In2AlGaO6 in R3, +1% biaxial strain in the (0001) plane / HSE06@PBE / calculated minimum vertical band gap 3.667 eV
Ga2SeS in P-6m2 / GW (G0W0 from PBEsol) / calculated minimum vertical band gap 1.953 eV
ordered Ge0.125Si0.875C in Pm, at the lattice parameters of SnSi7C8 / DFT-PBEsol / calculated minimum vertical band gap 1.927 eV
anatase-type stannic oxide / PW91 / calculated minimum vertical band gap 1.991 eV; vs measured: SnO2 (rutile, P42/mnm): band gap 3.5 eV
YScIn2N4 in Cm, biaxially strained by +1% in the (100) plane / revPBE / calculated minimum vertical band gap 1.235 eV
4H-carborundum / GW (G0W0 from PBE) / calculated minimum vertical band gap 4.332 eV; vs measured: SiC (cubic, F-43m): smallest direct gap 6.0 eV (300 K)
ordered Ga0.25Al0.75N in P-43m, under an applied pressure of 16 GPa / DFT-PBEsol / calculated minimum vertical band gap 3.357 eV; vs measured: Ga0.25Al0.75N (alloy, P63mc): band gap 5.2 eV (film, doped, 295 K, photoluminescence)
Mg4V2O9 in P-3c1 / DFT-HSE06 / calculated minimum vertical band gap 3.487 eV
Cs2SnCdI6 in P4/m, +0.75% biaxial strain in the (100) plane / DFT-PBEsol / calculated minimum vertical band gap 1.460 eV
SrAl2SnO6 in I-42m / HSE06@PBE / calculated minimum vertical band gap 2.489 eV
Ruddlesden-Popper Sr2SnO4 in I4/mmm / HSE06@PBE / calculated minimum vertical band gap 4.527 eV; vs measured: Sr2SnO4 (Cmce): optical gap 4.6 eV (roughly, at an unstated temperature, by optical absorption)
MgSeO4 in Cmcm / HSE06@PBE / calculated minimum vertical band gap 4.965 eV
Li3NbTe3S in R3m / DFT-HSE06 / calculated minimum vertical band gap 2.755 eV
MgCdZn2S4 in P3m1, biaxially strained by +1.5% in the (0001) plane / HSE06+D3(BJ) / calculated minimum vertical band gap 2.794 eV
ScBN2 in P-62m, on the lattice of GaBN2 / r2SCAN+rVV10 / calculated minimum vertical band gap 0.959 eV
RuO4 in P-43n, at 0.5 GPa / r2SCAN+rVV10 / calculated minimum vertical band gap 2.547 eV
CdZnV2O7 in C2, (001) biaxial strain, ε_∥ = +2.25%, ε_⊥ = 0 / PBE+U / calculated minimum vertical band gap 2.776 eV
GeSiN2O in Cm, uniaxial strain ∥ [100]: -1.5%, transverse dimensions constant / HSE06@PBE / calculated minimum vertical band gap 5.005 eV
Sc8InGaAl2N12 in P-1, (001) biaxial strain, ε_∥ = -4.5%, ε_⊥ = 0 / DFT (LDA) / calculated minimum vertical band gap 0.526 eV
ZrSe2, sheet, +2.4% uniaxial strain along a shortest lattice vector / DFT-PBE / calculated minimum vertical band gap 0.985 eV
In2Ga2S3Se in P3m1 / PBE+D3 / calculated minimum vertical band gap 0.760 eV
Na3AgS2 in Ibam / HSE06@PBE / calculated minimum vertical band gap 3.658 eV
Pb3HfSn2O9 in Cmmm / mBJ / calculated minimum vertical band gap 3.770 eV
NaBiSSe in I41md, biaxially strained by -1% in the (110) plane / HSE06@PBE / calculated minimum vertical band gap 1.151 eV